{"formula": "Te2SeSO8", "sg": "Cm, No. 8", "case": "under biaxial strain of +3% in the (010) plane, other dimensions fixed", "xc": "r2SCAN meta-GGA", "lowest ω_opt(Γ) (< 0 if imaginary) [cm⁻¹]": -88.27, "average high-frequency dielectric constant": 4.058, "n_avg (long-wavelength limit, mean over directions)": 2.014}
{"formula": "ordered W0.5Mo0.5Pt", "sg": "I4/mmm, No. 139", "xc": "rMS-RPBEl", "average volume per atom [Å³/atom]": 15.0}
{"formula": "MgAl2O4 spinel", "sg": "Fd-3m", "case": "-1% biaxial strain in the (110) plane", "xc": "HSE06 hybrid DFT", "calculated band-gap energy [eV]": 7.28}
{"formula": "Ge2Sn3", "sg": "R3m", "case": "+3% biaxial strain in the (0001) plane", "xc": "r2SCAN meta-GGA", "average volume per atom [Å³/atom]": 31.6}
{"formula": "In2GaN3", "sg": "P-3m1, No. 164", "case": "with the lattice vectors of Sc2GaN3", "xc": "GGA-PBEsol", "average distance from each atom to its closest neighbor [Å]": 2.174, "average distance from the In site to its 6 nearest neighbors [Å]": 2.239}
{"formula": "VMn2", "sg": "I4/mmm, No. 139", "xc": "MACE-MPA-0 (machine-learned potential)", "E_form [eV per atom]": -0.17}
{"formula": "Zr4CdGa", "sg": "I422, No. 97", "case": "uniaxially strained by +2% along [110]", "xc": "r2SCAN meta-GGA", "remark": "without LO-TO splitting", "highest optical phonon frequency at Γ [cm⁻¹]": 256}
{"formula": "FrPb2F5", "sg": "I4/mmm", "xc": "r2SCAN+SOC", "calculated band-gap energy [eV]": 3.51}
{"formula": "Cu2SiS3", "sg": "Cmc21, No. 36", "case": "uniaxially strained by -1% along [100]", "xc": "r2SCAN meta-GGA", "lowest ω_opt(Γ) (< 0 if imaginary) [cm⁻¹]": 69.71, "average high-frequency dielectric constant": 7.839, "n_avg (long-wavelength limit, mean over directions)": 2.800}
{"formula": "MgCdHgZnTe4", "sg": "Pm, No. 6", "xc": "GGA-PBEsol", "m_h* (harmonic average over directions) [m0]": 0.156, "isotropic shear modulus μ (Hill approximation) [GPa]": 15.08, "Young's modulus (Voigt–Reuss–Hill average) [GPa]": 40.37, "highest Gamma-point phonon wavenumber of the calculated cell [cm⁻¹]": 248.2, "excess enthalpy over a mechanical mixture of Pmm2 MgCd2ZnTe4 and Pmm2 MgHg2ZnTe4 [meV per atom]": 0.418, "Voigt-Reuss-Hill Poisson ratio ν_VRH": 0.339}
{"formula": "Ru3PtNi2", "sg": "P3m1", "xc": "GGA-PBEsol", "remark": "without LO-TO splitting", "highest optical phonon frequency at Γ [cm⁻¹]": 282}
{"formula": "GeSi9", "sg": "R3m", "xc": "r2SCAN meta-GGA", "m_h* (harmonic average over directions) [m0]": 0.209}
{"formula": "ZnGeP2", "sg": "P-4m2, No. 115", "case": "(001) in-plane biaxial strain of +1%", "xc": "r2SCAN meta-GGA", "calculated band-gap energy [eV]": 0.40, "experiment": "unstrained ZnGeP2 (I-42d): band gap = 2.0 eV (single crystal, absorption edge and electroreflectance)"}
{"formula": "KRb2TlCl6", "sg": "R-3, No. 148", "xc": "GGA-PBEsol", "bulk modulus B_0 [GPa]": 15}
{"formula": "TiN", "sg": "P-62m, No. 189", "xc": "WC", "lowest ω_opt(Γ) (< 0 if imaginary) [cm⁻¹]": 193.2}
{"formula": "AgLaTe2", "sg": "R-3m", "xc": "r2SCAN+D4", "average high-frequency dielectric constant": 9.599, "n_avg (long-wavelength limit, mean over directions)": 3.098}